First-principles data

| Formula | Symmetry | System | experiment | Theory | Result |
|---|---|---|---|---|---|
| triclinic ReSSe | No. 2 | - | ReSSe (alloy, P-1): optical gap = 1.39 eV (exciton peak in optical absorption) | HSE06@PBE | computed direct band gap 1.716 eV |
| In₂GaSe₃ (indium gallium selenide) | - | 2D slab | - | PBEsol | computed band-gap energy 1.35 eV |
| triclinic ordered Sb₂Se₁.₅Te₁.₅ | No. 2 | chlorine substitutional on selenium (6-fold site), 1 of 9 replaced | - | PET-OMat-S+D3(BJ) (machine-learned potential) | substitution energy E_sub -0.71 eV |
| orthorhombic InAlGaAs₃ (indium aluminum gallium arsenide) | No. 20 | - | - | PBEsol | K0 65 GPa |